Benchmark for Hg7InS6Cl5 (P-1)

Volume
- calculated, rVV10: 26.18 Å³/atom
- calculated, r2SCAN meta-GGA: 26.19 Å³/atom
- calculated, PBE0: 27.21 Å³/atom
- calculated, GGA-PBEsol: 25.24 Å³/atom
- calculated, r2SCAN+D3: 25.3 Å³/atom
- calculated, rev-vdW-DF2: 25.77 Å³/atom
- calculated, vdW-DF-cx: 25.14 Å³/atom
- calculated, BEEF-vdW: 28.84 Å³/atom
- calculated, DFT-LDA: 23.68 Å³/atom
- calculated, HSE06 hybrid DFT: 27.35 Å³/atom
- calculated, GGA-PBE: 28.23 Å³/atom
- calculated, optB88-vdW: 26.1 Å³/atom
- calculated, AM05: 27.03 Å³/atom
- calculated, HSE06+D3: 24.65 Å³/atom
- expt.: 25.02 Å³/atom (293 K, diffraction)